Simulation summary

formula	space group	method	volume [A^3/atom]	measured
Cr2F5	C2/c	r²SCAN	11.9	volume = 12.87 Å³/atom (diffraction)